Simulation summary

Within MACE-MPA-0 (machine-learned potential), SrTi3O6 in R32 is found to have an average volume per atom of 11.6 Å3/atom.
A nanosheet of AlB₃N₂P₂ (+3% biaxial strain in its plane) was studied in SCAN (remark: doubtful), where its electron affinity equals 3.54 eV.
SnHfO₄ in No. 109 was studied in GGA-PBE, where its lowest zone-center optical phonon frequency (negative if imaginary) equals 71.70 cm⁻¹.
When VTaO5 (Pnma) at ambient pressure is measured, the volume is 16.19 Å³/atom (diffraction). Within MACE-MPA-0 (machine-learned potential), VTaO₅ in No. 6 (at 6 GPa) is found to have an average volume per atom of 12.5 Å3/atom.